Task: estimate the HSE06+D3(BJ) result for ordered Mo0.5W0.5Se2 (P-6m2, no. 187).
Answer: lowest optical phonon frequency at Γ (imaginary shown as negative) 34.38 cm⁻¹

Task: estimate the r2SCAN meta-GGA result for Pb2Zn3Se3Te2 (R3m, no. 160).
Answer: mean atomic volume 30.8 Å3/atom

Q: What does r2SCAN meta-GGA give for BiNbO4 (Cmc21)?
A: The mean atomic volume is 13.9 Å3/atom.
Experiment gives BiNbO4 (P-1) a volume of 13.55 Å³/atom (diffraction).

Task: estimate the vdW-DF-cx result for MgMnNi4Au2N2 (I4/mmm, no. 139) (remark: not the ground state).
Answer: total magnetic moment per atom 0.35 μB/atom

Task: estimate the DFT (PBEsol) result for MgCd2Zn2S5 (Imm2, no. 44) (+1% isotropic strain within the (001) plane).
Answer: elastic strain energy 0.852 meV atom⁻¹ and half-trace of the in-plane stress tensor (compression negative) 0.616 GPa

Task: estimate the DFT (PBEsol) result for Be2Si2P3Sb (C2, no. 5).
Answer: formation energy -0.22 eV atom⁻¹

Task: estimate the MS-PBEl result for Ba2ZnIn3 (Cm, no. 8) (at the lattice parameters of Ba2MgIn3).
Answer: computed bandgap energy 0.00 eV

Task: estimate the r2SCAN meta-GGA result for Na4AuI2Cl (P2/m).
Answer: mean atomic volume 29.0 Å3/atom

Task: estimate the TASK result for MgSc2O4 (Cmcm) (remark: doubtful).
Answer: directionally averaged hole effective mass (harmonic mean) 1.159 m0

Task: estimate the HISS result for LiLu2RuO6 (P2_1/c, no. 14) (at the lattice parameters of LiLa2RuO6) (remark: doubtful: differences from other cells or methods may come from unequal k-meshes, smearings or other settings).
Answer: largest local spin magnetic moment μ_spin 2.015 μ_B

Q: What does SevenNet-l3i5 (machine-learned potential) give for LiI2 (P-1)?
A: The mean atomic volume is 38.1 Å3/atom.

Q: What does r2SCAN meta-GGA give for wolframite-type gallium tantalate (P2/c, no. 13) (+2.4% biaxial strain parallel to (001), zero out-of-plane strain)?
A: The elastic strain energy is 18.38 meV atom⁻¹ and the half-trace of the in-plane stress tensor (compression negative) is 10.91 GPa.

Q: What does r2SCAN meta-GGA give for YbNi4Cd (F-43m, no. 216) (-3% isotropic strain within the (111) plane)?
A: The mean atomic volume is 13.4 Å3/atom.

Q: What does DFT (PBEsol) give for Mg6LaHf (P4/mmm, no. 123)?
A: The lowest optical phonon frequency at Γ (imaginary shown as negative) is 40.10 cm⁻¹, the phonon-limited basal-plane resistivity at 300 K is 32.96 μΩ-cm, the c-axis resistivity due to electron-phonon scattering at 300 K is 28.40 μΩ-cm, the λ_e-ph is 0.334 and the electronic MFP λ_e (T = 300 K) is 6.521 nm.

Q: What does r2SCAN meta-GGA give for Hf3In (Fmmm, no. 69)?
A: The unit-cell edge length a is 6.099 angstrom, the lattice constant b is 6.102 angstrom, the unit cell dimension c is 9.363 angstrom, the mass per unit volume is 12.40 g/cm3, the nearest-neighbor distance averaged over all atoms is 3.049 angstrom and the average distance d_avg from Hf to the 12 nearest atoms is 3.139 angstrom.

Q: What does r2SCAN meta-GGA give for B2NP (Pmn21)?
A: The formation energy is -0.36 eV atom⁻¹.

Task: estimate the r2SCAN meta-GGA result for Ti2NbZn (Fm-3m).
Answer: electrical resistivity at 300 K 53.2 μΩ-cm

Q: What does PET-OMAD-S (machine-learned potential) give for Cs2Li4Br3Cl3 (I222, no. 23)?
A: The S-wave velocity of the polycrystalline material is 1.625 km/s and the Debye temperature from elastic constants is 181.1 K.

Q: What does r2SCAN meta-GGA give for TiSiC2 (R3m, no. 160) (+2% isotropic strain within the (0001) plane)?
A: The lowest optical phonon frequency at Γ (imaginary shown as negative) is 98.17 cm⁻¹, the average high-frequency dielectric constant is 11.90 and the static refractive index n(0) averaged over directions is 3.449.

Q: What does DFT-LDA give for Mo3Al5 (Cmmm, no. 65) (remark: doubtful: it includes the strain energy of another functional's geometry)?
A: The formation energy is -0.16 eV atom⁻¹.

Task: estimate the r2SCAN+rVV10 result for Cu2ZnGeTe3S (Cm, no. 8) (uniaxial strain ∥ [010]: +2.4%).
Answer: mean atomic volume 24.7 Å3/atom

Q: What does DFT (PBEsol) give for Ba8P4SO (C2/m) (remark: doubtful)?
A: The directionally averaged hole effective mass (harmonic mean) is 0.672 m0.

Q: What does r2SCAN+D3(BJ)-ATM give for BaMgS2O8 (R-3) (+1.2% biaxial strain in the (10-10) plane)?
A: The average high-frequency dielectric constant is 2.614 and the static refractive index n(0) averaged over directions is 1.617.

Q: What does PET-OMat-S (machine-learned potential) give for CsCl-type CoFe (-2% isotropic strain within the (111) plane)?
A: The elastic strain energy is 11.13 meV atom⁻¹ and the half-trace of the in-plane stress tensor (compression negative) is -7.899 GPa.